Computed values

compound	symmetry	system	experiment	functional	remark	calculated bandgap [eV]
SbSe2	C2/m	on the lattice of AsSe2	-	LDA	doubtful: the cell's symmetry or starting geometry may have kept it from a lower structure	0.24
perovskite SrFeO$_{3}$	-	spins parallel	SrFeO3 (Pm-3m): band gap = 0.0 eV (film, ellipsometry)	MS-B86bl	-	0.00
Ba$_{2}$BiI	R-3m	-	-	GW (G₀W₀@r2SCAN)	-	1.89
ScInGaAlS$_{6}$	R3	-	-	HSE	-	2.46
YZnPS	R-3m	-	-	HSE06+D3	-	1.83
cubic LaTiO$_{3}$	-	at 16 GPa	LaTiO3 (Pnma) at ambient pressure: band gap = 0.2 eV (300 K, optical conductivity)	GGA-PBEsol	-	0.00
Al$_{4}$NP$_{2}$Sb	Amm2	+3% shear strain between [010] and [001]	-	HSE	-	0.00
Fe$_{3}$Pt$_{2}$Pd	P4/mmm	spins parallel	-	HSE	-	0.00
potassium indium bismuth iodide K2InBiI6	R3	-	-	HSE	-	1.88
Sr$_{2}$PdLiAs$_{2}$	P-6m2	-1% uniaxial strain along [010]	-	GGA-PBEsol	-	0.00
Ti$_{6}$O	P-31m	-1% uniaxial strain along [0001]	-	MGGAC	-	0.00
NiPd$_{3}$Au$_{3}$Al	C222	-	-	SG4	-	0.00
HgPbSe	P3m1	-	-	OFR2	-	0.16
C$_{18}$H$_{18}$Cl$_{2}$N$_{2}$O$_{2}$	P-1	-1% biaxial strain in the (010) plane	-	B3PW91	-	4.28
CrV$_{2}$WN$_{4}$	P-6m2	+3% uniaxial strain along [0001]	-	LDA	-	0.00
HBr phase III	Cmc21	-	-	PBEsol+D3(BJ)	-	4.71